DFT results

Within r2SCAN, ZrGeO4 (space group I41/amd) is found to have an a of 6.712 Å, a cell length c of 6.275 Å, a density of 5.353 g/cc, an average nearest-neighbor distance of 1.807 Å, a shortest Ge–neighbor distance in the first coordination shell of 1.743 Å and a longest Ge bond length in the first coordination shell of 1.743 Å. Experimentally, it has a = 6.694, c = 6.265 Å (powder, X-ray diffraction).
Pb2Mn2S3Te (space group Pm, no. 6) was studied in r2SCAN, where its volume per atom equals 27.5 Å^3/atom.
SrCu2SiTe4 (space group I222, no. 23) was studied in HSE06, where its volume per atom equals 29.7 Å^3/atom.
τ-manganese aluminum (space group P4/mmm, no. 123) was studied in rev-vdW-DF2, where its total magnetic moment per atom equals 1.13 μ_B/atom.
IrCu8 (space group I4/mmm) (-1.5% uniaxial strain along [110]) was studied in PET-MAD-S 1.6 (machine-learned potential) (remark: without LO-TO splitting), where its top zone-centre optical mode equals 235 cm^-1.
ScZrCuZn (space group P4mm, no. 99) was studied in optB86b-vdW, where its total magnetic moment per atom equals 0.12 μ_B/atom.
Within HSE06, SrHfNiAs2 (space group I-4m2, no. 119) is found to have a theoretical energy gap of 0.57 eV.
MgCd3O4 (space group P-43m) was studied in HSE06, where its volume per atom equals 15.1 Å^3/atom.